Calculated properties

Calculations on ScLaAs [No. 129] with MACE-MPA-0 (machine-learned potential) yield a lowest Γ-point phonon frequency excluding acoustic modes (imaginary reported as negative) of 61.56 cm-1.

Calculations on Al3Cu3Ni2 [No. 189] with SevenNet-l3i5 (machine-learned potential) yield a C44 of 59.06 GPa, a Poisson's ratio (Hill) of 0.354, a polycrystalline P-wave velocity of 5.652 km s⁻¹, a polycrystalline transverse sound velocity of 2.684 km s⁻¹ and a Debye characteristic temperature from elastic data of 386.6 K.

With rVV10, we obtain for Ge2NiF6 [No. 147] (remark: doubtful: the cell may not be fully relaxed) a mean atomic volume of 14.1 Å^3/atom.

With MACE-MPA-0 (machine-learned potential), we obtain for tantalum monoboride (TaB) [No. 63] (ε_biax = -0.8% in the (001) plane) a mean atomic volume of 11.2 Å^3/atom. As measured, unstrained TaB (Cmcm) has a volume of 11.21 Å³/atom (diffraction).

With PBEsol, we obtain for IrNaRb2Cl6 [No. 225] an incompressibility of 25 GPa.

Calculations on Rb4CsICl4 [No. 44] with r2SCAN+D3(BJ)-ATM yield a formation energy referenced to the Immm phases of CsRb4I5 and CsRb4Cl5 of 16.28 meV per atom.

Calculations on Sc2HfIn3 [P4/mmm] with r²SCAN yield a unit cell dimension a of 3.177 angstrom, a cell parameter along the c axis of 12.99 angstrom, a calculated density of 7.760 g/cm^3 and a mean nearest-neighbour (NN) spacing of 3.119 angstrom.

With LDA, we obtain for Fe2TaZr [No. 123] a magnetic moment per atom of 0.24 μB per atom.

With AM05, we obtain for VCu2LiS3Se [No. 8] a mean atomic volume of 21.8 Å^3/atom.

Calculations on Cu3Y2LaO6 [No. 12] with HSE06 yield a calculated density of 5.151 g/cm^3, a mean nearest-neighbour (NN) spacing of 1.949 angstrom, a unit cell dimension a of 6.275 angstrom, a lattice constant b of 10.87 angstrom, a cell parameter along the c axis of 6.076 angstrom and a ∠(a, c) of the conventional cell of 110.1 degrees.

Calculations on PbAg2S3 [No. 36] with AM05 (remark: doubtful: it includes the strain energy of another functional's geometry) yield an enthalpy of formation of -0.03 eV atom⁻¹.

With SevenNet-l3i5 (machine-learned potential), we obtain for half-Heusler MgAuSn [F-43m] a lowest Γ-point phonon frequency excluding acoustic modes (imaginary reported as negative) of 117.5 cm-1.

Calculations on AgGeSb [No. 186] with LDA yield a mean atomic volume of 22.0 Å^3/atom.

With rVV10, we obtain for PtZrHf2Se7Te [No. 6] a mean atomic volume of 25.5 Å^3/atom.

With PBEsol, we obtain for ZnW6Si [No. 200] a ρ(300 K) of 22.0 micro-ohm cm.

Calculations on ordered Cd0.6Hg0.4Se [No. 119] (uniaxial [100] strain of -1%) with Stillinger-Weber (force field) yield a strain energy Es of 0.612 meV per atom and a uniaxial normal stress (compression negative) of -0.703 GPa.